Calculated properties

Co3FeTi4 (No. 139), I4/mmm order with 50% unlike pairs by EAM (force field) => B0 132 GPa
LiNbIrAl (F-43m) by DFT (r2SCAN) (remark: doubtful: the gap is so narrow that the bands may be inverted) => harmonic mean of the directional hole effective masses 0.244 mₑ
NiRu9 (No. 187), -3.6% biaxial strain in the (0001) plane by GFN1-xTB (tight binding) => cell volume per atom 13.2 A^3/atom
CdLi2S2Se2Si (No. 7) by DFT-PBEsol => cell volume per atom 21.9 A^3/atom
F6LiTiTl (No. 149), +1.5% biaxial strain in the (0001) plane by EV93 => calculated bandgap energy 3.75 eV
BaCdOSb2Sr2 (No. 107) by MACE-MPA-0 (machine-learned potential) (remark: without LO-TO splitting) => top zone-centre optical mode 241 1/cm
Ag2CrPt9 (No. 123), spins alternating (100) planes by DFT (r2SCAN) => density of states N(E) averaged over approximately EF ± 0.4 eV 0.942 states/eV per atom, maximum local spin moment 3.138 Bohr magnetons, energy referenced to the state obtained from a ferromagnetic (FM) initial guess 20.79 meV per Cr atom
C5H5BrClN (No. 29), at 1.5 GPa by HLE16 => electron band mass 5.45 mₑ
AsF3O4Pb3 (No. 1) by SevenNet-0 (machine-learned potential) => B0 12 GPa
BaPb4Te5 (No. 71) by PET-MAD-S 1.6 (machine-learned potential) => cell volume per atom 36.8 A^3/atom
AsLaPt (No. 109) by r²SCAN+rVV10 => calculated bandgap energy 0.00 eV
α-AgGaO2 (R-3m), -0.8% uniaxial strain along [0001] by hybrid DFT (HSE06) => average lateral strain 0.183 %
OSr2Te (No. 129) by hybrid DFT (HSE06) => electron band mass 0.35 mₑ
BaLa2O4 (No. 227) by DFT (r2SCAN) => electron band mass 0.52 mₑ
BaTi2AlO6 (Cm), -2% uniaxial strain along [001] by DFT (r2SCAN) => maximum distance from Ba to its first-shell neighbors 2.619 angstrom, average lateral strain 0.594 %
Li6PO5I (F-43m) by r²SCAN0 => strong-absorption onset (α = 10 μm⁻¹) 8.704 eV, reflectivity at 589 nm 6.230 %, refractive index at 589 nm 1.665, k (589 nm) 0.000, refractive index at 193 nm 1.864, k (193 nm) 0.000
cinnabar-type HgO, +1.5% biaxial strain in the (10-10) plane by DFT (LDA) => calculated bandgap energy 1.46 eV [expt.: unstrained HgO (Pnma): band gap 1.9 eV (powder)]
Ga4N3P (No. 160) by WC => formation enthalpy -0.34 eV per atom
AuNiPd2Sn2 (No. 156) by AM05 => calculated bandgap energy 0.00 eV
AsBiLaLu (No. 160), on the lattice of LaLuSbBi by DFT-PBEsol => density of states N(E) averaged over approximately EF ± 0.2 eV 0.169 states/eV per atom, mean carrier speed at the Fermi energy 5.188 10⁵ m/s
In2Mg (No. 139), +4.5% uniaxial strain along [110], other dimensions held by DFT-PBEsol => lowest optical phonon frequency at Γ (imaginary shown as negative) 48.07 1/cm
ilmenite NiTiO3 (R-3) by LDA+U => maximum local spin moment 1.697 Bohr magnetons [expt.: ordered moment 2.25 μB (ilmenite, for Ni)]
CuNi3 (No. 59) by DFT (LDA) => density of states N(E) averaged over approximately EF ± 0.2 eV 1.542 states/eV per atom, spin polarization around the Fermi energy -66.63 %, maximum local spin moment 0.470 Bohr magnetons
FeIr6W (No. 123) by hybrid DFT (HSE06) => calculated bandgap energy 0.00 eV